DFT results

According to DSH, Au on the Ag site (Au$_{\mathrm{Ag}}$) in AgF$_6$K in R-3m (1 out of 4) has a calculated largest eigenvalue gap in the neighborhood of the Fermi level of 5.657 eV and a calculated E$_{gap}$ (HOMO-LUMO) of 5.657 eV.
According to optB86b-vdW, HInO$_2$ in P2$_1$3 has a calculated largest eigenvalue gap in the neighborhood of the Fermi level of 1.813 eV and a calculated E$_{gap}$ (HOMO-LUMO) of 1.813 eV. Experiment gives HInO2 (Pmn21) an optical gap of 3.7 eV (at an unstated temperature, by diffuse reflectance, on a powder).
According to HISS, Hf substituting for Bi in BiRhF6 in R-3 (1 in 4) has a calculated largest eigenvalue gap in the neighborhood of the Fermi level of 3.074 eV, a calculated E$_{gap}$ (HOMO-LUMO) of 0.000 eV, a net spin magnetisation per cell of 1 μ_B and a maximum spin magnetic moment on a single atom of 0.274 μ_B.
At the hybrid DFT (HSE06) level, Cs$_2$H$_6$Si in P-3m1 shows a calculated largest eigenvalue gap in the neighborhood of the Fermi level of 3.253 eV and a calculated E$_{gap}$ (HOMO-LUMO) of 3.253 eV.
According to DFT-PBEsol, Ca$_3$F$_2$Sn in Cmcm has a calculated largest eigenvalue gap in the neighborhood of the Fermi level of 1.008 eV and a calculated E$_{gap}$ (HOMO-LUMO) of 1.008 eV.
At the hybrid DFT (HSE06) level, Hg substituting for Ga in Ga2S2Se in I41md (1 in 12) shows a calculated largest eigenvalue gap in the neighborhood of the Fermi level of 2.657 eV, a calculated E$_{gap}$ (HOMO-LUMO) of 0.110 eV, a net spin magnetisation per cell of 1 μ_B and a maximum spin magnetic moment on a single atom of 0.379 μ_B.
At the r²SCANh level, S on the O site (S$_{\mathrm{O}}$) (site 3 of 4) in gamma-O$_7$Si$_2$Y$_2$ in P2$_1$/c (x_S = 7.14%) shows a calculated largest eigenvalue gap in the neighborhood of the Fermi level of 5.849 eV and a calculated E$_{gap}$ (HOMO-LUMO) of 5.849 eV.
At the hybrid DFT (HSE06) level, a neutral Ag vacancy (site 1 of 2) in Ag2PbSnCl6 in R3 (30-atom cell) shows a calculated largest eigenvalue gap in the neighborhood of the Fermi level of 2.222 eV, a calculated E$_{gap}$ (HOMO-LUMO) of 0.788 eV, a net spin magnetisation per cell of 1 μ_B and a maximum spin magnetic moment on a single atom of 0.278 μ_B.
According to hybrid DFT (HSE06), P substituting for Se in MnHgC4N4Se4 in P1 (1 in 8) (remark: doubtful: the cell isn't fully relaxed) has a calculated largest eigenvalue gap in the neighborhood of the Fermi level of 1.770 eV, a calculated E$_{gap}$ (HOMO-LUMO) of 1.770 eV, a net spin magnetisation per cell of 11 μ_B and a maximum spin magnetic moment on a single atom of 4.254 μ_B.
According to PBEsol+D3, a neutral S vacancy (next to 3 Cd and 1 Zn) in Cd2HgZnS4 in P1 (32-atom cell) has a calculated largest eigenvalue gap in the neighborhood of the Fermi level of 1.440 eV and a calculated E$_{gap}$ (HOMO-LUMO) of 1.440 eV.
At the hybrid DFT (HSE06) level, In substituting for Sn (6-fold site) in SrSn2Te3 in Pmc21 (1 in 8) shows a calculated largest eigenvalue gap in the neighborhood of the Fermi level of 0.462 eV and a calculated E$_{gap}$ (HOMO-LUMO) of 0.000 eV.
According to DFT-PBEsol, Co substituting for Si in ZnSiO3 in Ibam (1 in 8) has a calculated largest eigenvalue gap in the neighborhood of the Fermi level of 1.120 eV and a calculated E$_{gap}$ (HOMO-LUMO) of 0.669 eV.